First-principles data

WC run on WMo3Se8 (Pmm2), Nb substituting for Mo (site 1 of 3), 1 in 6 (remark: doubtful: it includes the strain energy of another functional's geometry) finished: energy of substitution = -0.57 eV
r²SCAN run on Pt (platinum) (Fm-3m) finished: average volume per atom = 15.3 Å³/atom; vs observed: volume 15.09 Å³/atom (diffraction)
PET-OMat-S (machine-learned potential) run on HfZrSe3Te (P21/m), two-dimensional structure, 1-layer-thick film (remark: doubtful: it includes the strain energy of another functional's geometry) finished: ΔE_f = -1.22 eV per atom
HSE06 run on Sc3GaN4(100) surface (I4/mmm), t_film = 9.0 Å finished: EA = 2.33 eV
r²SCAN run on BaTiSi3O9 (P-6c2), neutral Ba interstitial, 28-atom cell (remark: doubtful: the run may have ended in a false, metastable or unconverged electronic or spin state) finished: net spin magnetisation per cell = 0.199 Bohr magnetons, highest spin magnetic moment among all atomic sites = 0.963 Bohr magnetons
HSE06@PBE run on KO3Br (R3m), (11-20) surface, 12.1 Å film finished: theoretical band gap = 5.65 eV
HSE06 run on WSe2 (tungsten(IV) selenide), two-dimensional structure finished: EA = 3.23 eV
GGA-PBEsol run on MgZn2O3 (P21), V_Mg (q = 0), 24 atoms/cell finished: theoretical widest band gap in the vicinity of the Fermi level = 1.531 eV, theoretical energy gap between occupied and unoccupied states = 0.000 eV; vs observed: MgZn2O3 (alloy, P63mc): band gap 3.99 eV (film, optical transmission)